compound  symmetry  case  theory  remark  result  experiment
hexagonal Ga2TeSe  P63mc, hexagonal  2D sheet, N = 3 layers  rev-vdW-DF2  -  calculated band gap 0.53 eV  GaTe0.5Se0.5 (alloy, monoclinic, C2/m): band gap 1.8 eV (nanostructure, photoluminescence)
trigonal Zr-Mn-Ga compound Zr3Mn8Ga  P3m1, trigonal  neutral Zr-site vacancy (V(Zr)) (next to 12 Mn and 4 Zr), pure-element reservoirs, 36-atom supercell  GGA-PBEsol  doubtful  E_form 3.56 eV  -